Calculated properties

- Au-Ag-In compound Au2Ag2In (C2/c, no. 15): PET-OMat-S (machine-learned potential) VRH shear modulus G 20.35 GPa, Hill-averaged Young's modulus 56.90 GPa, Poisson's ratio (Hill) 0.398, longitudinal wave speed c_L in a polycrystal 3.054 km s⁻¹, v_t (polycrystal) 1.258 km s⁻¹, Debye temperature from elastic constants 159.6 K
- Mn-Rh-In compound MnRh2In4 (P4/mmm, no. 123): r2SCAN+rVV10 computed band gap 0.00 eV
- CSi5Sn2 (Cmm2, no. 35): SevenNet-0 (machine-learned potential) atomic volume 20.5 A^3/atom
- ordered AlP0.5As0.5 (R3m, no. 160): PBEsol (remark: doubtful: it relaxed to a cell whose proportions differ from the given one's by over 8%; without LO-TO splitting) highest-frequency Γ mode without LO–TO splitting 416 1/cm
- C22H12S2 (P1): HSE06+D3(BJ) m_e* 1.69 m0
- Sr2TiOsO6 (Fm-3m): PBEsol (remark: without LO-TO splitting) highest-frequency Γ mode without LO–TO splitting 808 1/cm
- Ba2RuZnO6 (Fm-3m): PBEsol (remark: not the ground state) atomic volume 12.9 A^3/atom
- C26H12S8 (P-1, no. 2): rVV10 (remark: doubtful) m_h* (harmonic average over directions) 1.125 m0
- chalcopyrite magnesium silicon diphosphide (I-42d, no. 122), +1% uniaxial strain along [100]: DD-PBE0 computed direct band gap 1.872 eV, median optical transition energy E_med 5.317 eV; vs lab value: unstrained MgSiP2 (I-42d): band gap = 2.2 eV
- SrCo2O3 (strontium cobalt oxide) (Cmmm, no. 65), +1.12% shear strain between [001] and [010]: PET-OMat-S (machine-learned potential) elastic strain energy 0.358 meV/atom, shear stress τ 0.494 GPa
- Co-Ru-Ni compound Co5Ru4Ni (P3m1, no. 156): MACE-MPA-0 (machine-learned potential) lowest optical-branch frequency at the BZ center (negative for an imaginary mode) 46.48 1/cm
- ClF3Ge (Cmc21, no. 36), at 3 GPa: optB88-vdW atomic volume 15.8 A^3/atom